First-principles data

* ordered Sn₀.₅Si₀.₅C [I4̄2d, no. 122]: HSE06@PBE calculated E_g (direct) 2.090 eV
* (112̄0)-oriented CuPt-ordered InAs₀.₅Sb₀.₅ surface [R3m, no. 160], slab thickness = 6.6 Å: vdW-DF-C09 calculated E_g (direct) 0.553 eV [experiment: InAs0.5Sb0.5 (alloy, zinc blende, F-43m): band gap 0.11 eV (film, 5 K, magneto-infrared transmission)]
* MgZnO2 [R-3m], (10-10) surface, 3.5 Å film: PBE+D3 calculated E_g (direct) 1.368 eV [experiment: MgZnO2 (alloy, P63mc): band gap 4.5 eV (film)]
* MgPbSSe [R3m, no. 160]: PBE0@PBE calculated E_g (direct) 2.216 eV
* galena (PbS) [Fm3̄m, no. 225]: HSEsol calculated E_g (direct) 0.834 eV [experiment: smallest direct gap 0.41 eV (rocksalt, 300 K)]
* SiGe [R-3m], (11-20) surface, 7.9 Å film, hydrogen-capped: HSE06@PBE calculated E_g (direct) 1.814 eV
* (010)-oriented ordered Hf₀.₅Ti₀.₅S₂ surface [Cmmm, no. 65], slab thickness = 12.6 Å: DFT-HSE06 calculated E_g (direct) 0.561 eV
* (0001)-oriented beta-Si₃N₄ surface, slab thickness = 4.4 Å: PBE0@PBE calculated E_g (direct) 3.529 eV [experiment: bulk Si3N4 (Fd-3m): band gap 4.85 eV (powder, soft X-ray emission and absorption)]